First-principles data

* KInC2O6 [R-3], -0.8% biaxial strain in the (0001) plane: r²SCAN total (electronic + ionic) dielectric constant 6.8
* 2H-SiC, (11-20)-plane biaxial strain: +1.6%: PBEsol total (electronic + ionic) dielectric constant 10.8 [expt.: unstrained SiC (α, P63mc): static permittivity = 9.7 (298 K)]
* CuBC4N4 [P-43m, #215], (001)-plane biaxial strain: -2.4%: r2SCAN+D4 total (electronic + ionic) dielectric constant 3.3
* Na2TaBiO6 [R3, #146], (0001)-plane biaxial strain: -1.6%: PBEsol total (electronic + ionic) dielectric constant 33.7
* Ba2GaNbO6 [Fm-3m, #225], biaxially strained by +3% in the (111) plane, cell otherwise fixed: r²SCAN total (electronic + ionic) dielectric constant 104.5
* Sr2BiSbO6 [R-3], at 2 GPa: r²SCAN total (electronic + ionic) dielectric constant 28.1
* RbLi2YCl6 [R-3, #148], at a pressure of 2 GPa: PBEsol total (electronic + ionic) dielectric constant 6.6
* KAlO2 [I-42d, #122]: r²SCAN total (electronic + ionic) dielectric constant 8.0
* K4BeP2 [R-3m, #166]: r2SCAN+D3(BJ)-ATM total (electronic + ionic) dielectric constant 7.6
* KHSe [Ama2, #40]: PBEsol total (electronic + ionic) dielectric constant 4.9
* CaNb2O6 [C2/m, #12], (001)-plane biaxial strain: -1%: r²SCAN total (electronic + ionic) dielectric constant 14.2 [expt.: unstrained CaNb2O6 (Pbcn): static permittivity = 22.8 (298 K, component 11, at 5-500 kHz)]
* Sr2GeSe4 [Ama2, #40], (001)-plane biaxial strain: -2.25%: PBEsol total (electronic + ionic) dielectric constant 12.2
* InGa4Al2P7 [R3m]: PBEsol (remark: doubtful) total (electronic + ionic) dielectric constant 12.3
* SrCa5Se6 [C2/m, #12]: PBEsol total (electronic + ionic) dielectric constant 12.1
* Cs3RbPd2Te3Se [P1, #1]: r²SCAN (remark: doubtful: the k-mesh, or the interpolation on it, may be too coarse) total (electronic + ionic) dielectric constant 9.8
* MgCdZn2Se2S2 [C2, #5]: PBEsol total (electronic + ionic) dielectric constant 9.2
* Ba3AsBr3 [Pm-3m, #221]: PBEsol (remark: doubtful) total (electronic + ionic) dielectric constant 13.9
* Cd2Sc3InO8 [R-3m], -2.4% biaxial strain in the (0001) plane: r²SCAN total (electronic + ionic) dielectric constant 13.0
* Ba2BiSbO6 [R-3, #148], (0001)-plane biaxial strain: +2%: PBEsol total (electronic + ionic) dielectric constant 34.9
* BaCa3S4 [Cmmm], +1.5% shear strain between [001] and [100]: PBEsol total (electronic + ionic) dielectric constant 14.0
* orthorhombic LaTaO4, -1% [010] uniaxial strain: r²SCAN total (electronic + ionic) dielectric constant 45.9 [expt.: unstrained LaTaO4 (monoclinic P21/c): static permittivity = 21.2 (ceramic, 300 K, infrared reflectivity fit)]
* BaBiO2Br [I4mm]: r²SCAN total (electronic + ionic) dielectric constant 19.5
* Cd2ZrO4 [Pbam]: r²SCAN total (electronic + ionic) dielectric constant 27.5
* Zn2Hf2SO5 [P1, #1]: PBEsol total (electronic + ionic) dielectric constant 26.5
* Ta2SbAsO10 [P-4, #81]: r²SCAN (remark: doubtful: two programs disagree under PBEsol) total (electronic + ionic) dielectric constant 18.7
* Ba3Sc2Cu2O5Te2 [I4/mmm, #139]: PBEsol (remark: doubtful) total (electronic + ionic) dielectric constant 24.9
* K2HOCl [P2_1/m, #11], +2% [001] uniaxial strain: r2SCAN+D4 total (electronic + ionic) dielectric constant 5.8
* LiAgF2 [P6_3/mmc, #194]: r2SCAN+D4 total (electronic + ionic) dielectric constant 11.3
* Mg2ZnCd2O5 [Imm2]: r²SCAN (remark: doubtful) total (electronic + ionic) dielectric constant 8.2
* InGa3S4Te2 [Cm, #8]: r²SCAN total (electronic + ionic) dielectric constant 8.5
* Fr2AgBiBr6 [Fm-3m, #225]: PBEsol total (electronic + ionic) dielectric constant 13.6
* Rb2CaMgAs2 [P-4m2, #115], lattice fixed to that of Rb2CaMgSb2: PBEsol (remark: doubtful) total (electronic + ionic) dielectric constant 17.6